Calculations on ordered Sc0.5In0.5N (P4/mmm) with PBE (remark: doubtful) yield a harmonic mean of the directional hole effective masses of 0.534 m0.
Calculations on CuAl2-type Ta2Ni with EAM (force field) yield a volume per atom of 15.4 Å3/atom. When it is measured, the volume is 15.69 Å³/atom (diffraction).
Calculations on Cd3SiTe (Pmmm) with LDA yield a lowest zone-center optical phonon frequency (negative if imaginary) of 22.72 1/cm.
With PBE, we obtain for tin dioxide (Fd-3m) a G_VRH of 13.93 GPa, a VRH-averaged elastic modulus E of 39.38 GPa, a stiffness matrix element C11 of 84.74 GPa, a stiffness matrix element C12 of 71.44 GPa and a stiffness matrix element C44 of 22.75 GPa. Experimentally, SnO2 (P42/mnm) has a shear modulus of 98 GPa (polycrystal, ultrasonic) and a Young's modulus of 263 GPa (298 K).
Calculations on LaYAl2O6 (I-42m) (-4.5% uniaxial strain along [001], other dimensions held) with MACE-MPA-0 (machine-learned potential) yield a total energy per atom referenced to zero strain of 26.82 meV atom⁻¹ and a longitudinal stress in uniaxial tension (+) or compression (−) of -18.78 GPa.
Calculations on LaPb2TaO6 (Amm2) with SevenNet-l3i5 (machine-learned potential) yield a volume per atom of 18.7 Å3/atom.
Calculations on NiCuAl2 (P4/mmm) with AM05 yield an electronic density of states near the Fermi level (within about 0.2 eV) of 0.234 states/eV per atom and an avg. Fermi velocity v_F of 8.972 10⁵ m/s.
With PBEsol, we obtain for GaAl6N7 (R3m) (-0.5% biaxial strain in the (0001) plane) a harmonic mean of the directional hole effective masses of 0.719 m0, a total energy per atom referenced to zero strain of 0.861 meV atom⁻¹ and an average in-plane stress (tensile positive) of -2.476 GPa.
Calculations on TiMo2TaS8 (Pmm2) with PET-MAD-S 1.6 (machine-learned potential) (remark: doubtful: it includes the strain energy of another functional's geometry) yield a ΔE_f of -1.13 eV atom⁻¹.
With MACE-MPA-0 (machine-learned potential), we obtain for strontium aluminum niobate (P4/mmm) a ΔE_f of -3.05 eV atom⁻¹.
Calculations on brookite (titanium dioxide) (+3% uniaxial strain along [010]) with vdW-DF-C09 (remark: doubtful) yield a m_e* of 1.66 m0. When unstrained TiO2 (anatase, I41/amd) is measured, the electron mass is 1 m_e (approximate).
Calculations on YSc2In3N6 (P4mm) (P4mm order with 0% unlike pairs) with PBEsol yield an a-axis length of 3.288 Å, a unit cell dimension c of 13.82 Å, a crystal density of 6.750 g cm⁻³ and a nearest-neighbor distance averaged over all atoms of 2.245 Å.
Calculations on ordered In0.5Ga0.5Sb (P3m1) with PBE yield a volume per atom of 33.7 Å3/atom.
Calculations on scandium tantalate (P21) with SevenNet-0+D3(BJ) (machine-learned potential) yield a volume per atom of 10.9 Å3/atom.
Calculations on HfTiN2 (P-6m2) with LDA yield an electronic density of states near the Fermi level (within about 0.2 eV) of 0.255 states/eV per atom.
With PBEsol, we obtain for zirconium thallium carbide MAX phase (+1.5% biaxial strain in the (11-20) plane) a volume per atom of 18.4 Å3/atom.
Calculations on Sc5InN6 (P2/m) with PBE yield a transverse sound velocity v_t of the polycrystalline aggregate of 5.199 km s⁻¹ and an elastic-constant Debye temperature T_D of 753.1 K.
Calculations on Sr2InTaO6 (C2/m) (+1% biaxial strain in the (100) plane) with TPSS yield a theoretical electronic band gap of 3.89 eV. Measurements on unstrained Sr2InTaO6 (P21/c) find a band gap of 3.84 eV (powder, diffuse reflectance).
Calculations on LaBiAl2O6 (R32) with MACE-MPA-0 (machine-learned potential) yield a lowest zone-center optical phonon frequency (negative if imaginary) of -104.5 1/cm.
With MACE-MPA-0 (machine-learned potential), we obtain for cubic scandium nitride (on the lattice of HfN) (remark: without LO-TO splitting) an ω_max(Γ) of 278 1/cm. Experiment gives ScN (Fm-3m) a highest zone-centre phonon of 340.7 cm⁻¹ (film, spectroscopic ellipsometry).
With LDA, we obtain for ordered Ga0.5Al0.5Sb (P3m1) a stiffness matrix element C33 of 121.4 GPa, a stiffness matrix element C44 of 25.86 GPa, a Poisson's ratio (Voigt–Reuss–Hill average) of 0.257, an estimated Vickers hardness (empirical correlation) of 4.914 GPa, a polycrystalline longitudinal elastic wave velocity v_l of 4.448 km s⁻¹ and a transverse sound velocity v_t of the polycrystalline aggregate of 2.543 km s⁻¹. In experiments on Ga0.5Al0.5Sb (alloy, F-43m), the Knoop hardness is 335 kgf/mm² (polycrystal).
Calculations on gray selenium (Se) (+2% uniaxial strain along [0001]) with r2SCAN+rVV10 (remark: doubtful: it relaxed to a cell whose proportions differ from the given one's by over 8%) yield a volume per atom of 26.6 Å3/atom. Measurements on unstrained Se (P3221) find a volume of 27.10 Å³/atom (diffraction).
With WC, we obtain for ordered Ga0.5Al0.5Bi (P3m1) a stiffness matrix element C33 of 86.68 GPa, a stiffness matrix element C44 of 17.51 GPa, a Poisson's ratio (Voigt–Reuss–Hill average) of 0.286, a polycrystalline longitudinal elastic wave velocity v_l of 3.301 km s⁻¹, a transverse sound velocity v_t of the polycrystalline aggregate of 1.807 km s⁻¹ and an elastic-constant Debye temperature T_D of 188.0 K.
Calculations on GeZr2O6 (Immm) with SevenNet-0 (machine-learned potential) yield a ΔE_f of -2.52 eV atom⁻¹.